Compound  Symmetry  Case  experiment  Theory  Remark  Result
m-hafnia  -  -  smallest direct gap = 5.61 eV (monoclinic, powder, 300 K, diffuse reflectance)  r2SCAN  -  calculated lowest direct bandgap 4.663 eV
Ca-Ag compound Ca4Ag  I4/m  -  -  HSE06  -  calculated electronic band gap 0.0 eV
hafnium tantalum nitride (HfTa2N)  P4/nmm  -  -  PET-OMat-S (machine-learned potential)  without LO-TO splitting  highest optical phonon frequency at Γ 544 cm^-1
lanthanum gold cadmium antimonide (LaAuCdSb2)  P3m1  -  -  HSE06  -  Debye temperature from elastic constants 196.7 K
YScAu2Ge2  P3m1  -  -  PBEsol  -  V/N 19 Å³/atom
W2N (ditungsten nitride)  P63/mmc  -  -  HSE12s+SOC  -  V/N 12 Å³/atom
zinc cadmium sulfide (ZnCd2S3)  Cmc21  -  -  r2SCAN  -  lowest ω_opt(Γ) (< 0 if imaginary) 48.30 cm^-1; mean high-frequency relative permittivity 5.423; static refractive index n(0) averaged over directions 2.329
Cd4SSeTe2  I-42m  -  -  MACE-MPA-0 (machine-learned potential)  -  K0 39 GPa
Cd2Zn5S4Se3  R3m  -  -  PET-OMAD-S (machine-learned potential)  -  V/N 22 Å³/atom
calcium magnesium selenide (Ca2MgSe3)  Immm  -  -  MACE-MPA-0 (machine-learned potential)  -  Hill shear modulus 32.56 GPa; VRH Young's modulus 80.60 GPa; Voigt-Reuss-Hill Poisson ratio ν_VRH 0.238; longitudinal wave speed cL in a polycrystal 4.984 km/s; shear sound speed (polycrystalline) 2.924 km/s; Debye temperature from elastic constants 330.9 K
BeTe (beryllium telluride)  F-43m  -2.25% [110] uniaxial strain  unstrained BeTe (F-43m): smallest direct gap = 4.1 eV (298 K)  WC  -  calculated lowest direct bandgap 3.435 eV
CdZn4S3Te2  R3m  -  -  HSE06  -  calculated electronic band gap 1.3 eV
tin germanide (SnGe3)  P-4m2  (001)-plane biaxial strain: +1%, cell clamped out of plane  -  PBEsol  -  mean density of states in a window of roughly ±0.2 eV centred on EF 0.068 states/eV per atom; strain-induced change in total energy 1.931 meV atom⁻¹; mean in-plane normal stress in the tension-positive convention 1.276 GPa
Rh3AsP  I212121  ε_biax = +2.4% in the (100) plane  -  r2SCAN  -  distance from phosphorus to the furthest atom in its first coordination sphere 2.557 angstrom; lattice strain Δd/d0 of the (100) planes -2.464 %
YRuGa5  P4/mmm  -  -  HSE06  -  calculated electronic band gap 0.0 eV
Sr2ZnCdO2Te2  Cm  -  -  HSE06  -  calculated electronic band gap 2.4 eV
Ta-Hf-W compound Ta2HfW5  P-4m2  -  -  rev-vdW-DF2  -  formation enthalpy 0.0 eV atom⁻¹
YPd2Ge2  I4/mmm  -0.5% uniaxial strain along [100]  -  r2SCAN  -  lowest ω_opt(Γ) (< 0 if imaginary) 79.56 cm^-1
magnesium mercury lead phosphide (MgHgPb2P4)  I-4  -  -  PBEsol  -  V/N 26 Å³/atom
CoCN2 (cobalt carbodiimide)  R-3m  -  -  PET-OMat-S (machine-learned potential)  -  elastic stiffness constant C44 32.99 GPa; Γ-point frequency of the computational cell's topmost phonon branch 1910 cm^-1; Voigt-Reuss-Hill Poisson ratio ν_VRH 0.349; longitudinal wave speed cL in a polycrystal 7.016 km/s; shear sound speed (polycrystalline) 3.376 km/s; Debye temperature from elastic constants 541.3 K
sodium manganese tin sulfide (Na2MnSnS4)  I-4  -  -  r2SCAN  -  magnetization M 0.0 μ_B/atom
SnPbCd2SeTe3  Pm  -  -  HSE06  doubtful: it includes the strain energy of another functional's geometry  alloy formation enthalpy from the Pm parent compounds Pb2Cd2SeTe3 and Sn2Cd2SeTe3 -3.054 meV atom⁻¹
MgCN2  R-3m  +2% uniaxial strain along [0001]  -  PBEsol  -  lowest ω_opt(Γ) (< 0 if imaginary) 248.5 cm^-1; in-plane (⊥ c) lattice thermal conductivity at room temperature 21.70 W/(m·K)
cesium rubidium sulfide (Cs3RbS2)  P-4m2  under an applied pressure of 0.5 GPa  -  r2SCAN  -  length of lattice vector a 5.652 angstrom; c lattice constant 7.991 angstrom; density ρ 3.567 g/cm3; mean NN distance 3.451 angstrom; shortest Cs nearest-neighbour distance 3.432 angstrom; distance from cesium to the furthest atom in its first coordination sphere 3.490 angstrom